First-principles data

monoclinic HgNpGe2O8 in #12 / r²SCAN / average volume per atom: 16.7 A^3/atom
CeIrIn2 in Cmcm / r²SCAN / ρ: 10.2 g/cm³
barringerite (Fe2P) / r²SCAN / bulk elastic modulus: 226 GPa; vs experiment: bulk modulus = 165 GPa (powder)
orthorhombic La3AlGe in #69 / r²SCAN / CIELAB lightness: 81 / color coordinate a*: -2 / CIE 1976 b* coordinate: 1 / CIE 1976 a,b chroma: 3
rhombohedral RbNiVO4 in #148 / r2SCAN+U / rubidium electric field gradient (V_zz): -3.36 ×10²¹ V/m² / Rb-site field-gradient asymmetry parameter: 0.00 / magnitude of e²qQ/h at the Rb site: 10.9 MHz / frequency of the uppermost Rb NQR line: 5.43 MHz / nickel electric field gradient (V_zz): 0.37 ×10²¹ V/m² / Ni-site field-gradient asymmetry parameter: 0.00
trigonal Fr2AmF6 in #164 / r²SCAN / number of 6d electrons per americium atom in filled states: 1.2 / Am 6d-band center vs. VBM (occupied states): -3.99 eV / number of 5f electrons per americium atom in filled states: 5.7 / Am 5f-band center vs. VBM (occupied states): -1.18 eV / number of 2p electrons per fluorine atom in filled states: 5.5 / F 2p-band center vs. VBM (occupied states): -3.07 eV
monoclinic La5Pt2Ge5 in #12 / r²SCAN / g(E_F): 0.42 per eV per atom
D022 HfAl3 / r²SCAN (remark: metallic, and in good metals electrons carry most of the heat) / κ_el at room temperature from the Wiedemann–Franz relation: 77 W/(m·K) / B/G ratio: 1.22 / longitudinal wave speed c_L: 6.15 km s⁻¹ / shear sound velocity: 3.85 km s⁻¹ / Debye sound velocity v_D: 4.24 km s⁻¹ / Θ_D: 491 K / minimum lattice thermal conductivity κ_min: 1.2 W/(m·K)